Task: estimate the r2SCAN meta-GGA result for Mo₄IrCoSi₂ [P4̄m2, No. 115].
Answer: volume 14 Å³/atom

Task: estimate the MACE-MPA-0 (machine-learned potential) result for Ta₂Co₇ [C2/m, No. 12].
Answer: volume 12 Å³/atom

Q: What does PET-MAD-S 1.6 (machine-learned potential) give for Pd4Ag5 [C2/m] (+0.75% biaxial strain in the (001) plane)?
A: The volume is 16 Å³/atom.

Q: What does rVV10 give for C₄H₁₂F₄O₂Te₂Pb₂ [P1̄, No. 2] (under 4.5 GPa pressure)?
A: The volume is 10 Å³/atom.

Task: estimate the WC result for Mg₂SnZnSe₄ [C2/m, No. 12].
Answer: volume 22 Å³/atom

Q: What does r2SCAN meta-GGA give for InGa3P2Sb2 [Cmm2] (-1.5% uniaxial strain along [100])?
A: The volume is 25 Å³/atom.

Q: What does PET-MAD-S 1.6+D3(BJ) (machine-learned potential) give for C₁₂H₁₂S₄ [P2₁/c, No. 14]?
A: The volume is 10 Å³/atom.
As measured, C12H12S4 (P21/c) has a volume of 10.66 Å³/atom (296 K, diffraction).

Task: estimate the DFT (PBEsol) result for TaVPd [P4mm, No. 99] (under 3 GPa pressure).
Answer: volume 15 Å³/atom

Q: What does DFT (PBEsol) give for ordered Sn₀.₂₅Si₀.₇₅Se₂ [C2, No. 5]?
A: The volume is 27 Å³/atom.

Task: estimate the DFT (PBEsol) result for La₂Cu₃ZnSn₄ [P4̄m2, No. 115] ((001) in-plane biaxial strain of -0.75%).
Answer: volume 21 Å³/atom

Task: estimate the r2SCAN meta-GGA result for CuNbO₃ [P2₁/c, No. 14].
Answer: volume 11 Å³/atom
Experiment gives CuNbO3 (C2/m) a volume of 13.54 Å³/atom (diffraction).

Task: estimate the PET-MAD-S 1.6 (machine-learned potential) result for ScSi2 [Cmcm].
Answer: volume 17 Å³/atom
Experimentally, ScSi2 (P6/mmm) has a volume of 14.97 Å³/atom (diffraction).

Q: What does PET-OMAD-S (machine-learned potential) give for ScNbN₂ [P3m1, No. 156]?
A: The volume is 11 Å³/atom.

Task: estimate the DFT (PBEsol) result for Y₃InS₆ [Cmc2₁, No. 36] (-1.5% axial strain in the [100] direction).
Answer: volume 23 Å³/atom

Task: estimate the r2SCAN+D3(BJ) result for NbF5 [P4/n] (at 4.5 GPa).
Answer: volume 12 Å³/atom
When NbF5 (C2/m) at ambient pressure is measured, the volume is 14.72 Å³/atom (diffraction).

Q: What does DFT (PBEsol) give for CdPd5Zn2 [P4/mmm]?
A: The volume is 15 Å³/atom.